We ran LDA on P-AuBr ((001) plane strained biaxially by +0.8%) and found that its calculated minimum direct energy gap is 1.392 eV. When trigonal PtSnS<sub>3</sub>Se in P3m1 ((0001) plane strained biaxially by -2.4%) is calculated with PBE+D3(BJ), the calculated minimum direct energy gap is 1.313 eV. We ran PBEsol on chalcopyrite ZnSiAs2 in I-42d (-3% biaxial strain in the (100) plane, other dimensions held) and found that its calculated minimum direct energy gap is 0.777 eV. In experiments on unstrained ZnSiAs2 (I-42d), the smallest direct gap is 2.12 eV (300 K, reflectance spectra). When a nanosheet of Sb<sub>3</sub>GaSe<sub>4</sub>Te<sub>2</sub> (ε<sub>biax</sub> = -0.5% in plane) is calculated with HSE06@PBE, the calculated minimum direct energy gap is 0.998 eV. We ran GW (G0W0 from PBE) on tetragonal ordered In<sub>0.5</sub>Al<sub>0.5</sub>P in P-4m2 ((001) plane strained biaxially by +1%) and found that its calculated minimum direct energy gap is 2.003 eV. In experiments on In0.5Al0.5P (alloy, F-43m), the smallest direct gap is 2.69 eV (film, 5 K). We ran PW91 on tetragonal ZnHgSiS<sub>4</sub> in I-4 and found that its calculated minimum direct energy gap is 1.979 eV. We ran GW (G0W0 from PBE) on BC2N in P2221 (+2% uniaxial strain along [001]) and found that its calculated minimum direct energy gap is 3.671 eV. We ran HSE06 on a nanosheet of Hf<sub>3</sub>S<sub>5</sub>Se and found that its calculated minimum direct energy gap is 2.585 eV. When monoclinic ordered Ge<sub>0.25</sub>Si<sub>0.75</sub> in P2/m is calculated with HSE06, the calculated minimum direct energy gap is 1.173 eV. When MoSTe in R3m (+2.4% biaxial strain in the (0001) plane) is calculated with HSE06@PBE, the calculated minimum direct energy gap is 1.827 eV. When tetragonal Zr<sub>2</sub>LaKSe<sub>6</sub> in P4/mmm is calculated with HSE06 (remark: doubtful: the step to a band edge, which was taken from another method's bands, may not hold here), the calculated minimum direct energy gap is 0.895 eV. When wurtzite AlN in P6<sub>3</sub>mc ((0001) plane strained biaxially by -1.5%) is calculated with HSE06@PBE, the calculated minimum direct energy gap is 5.716 eV. When unstrained AlN (wurtzite, P63mc) is measured, the band gap is 6.2 eV (300 K, direct).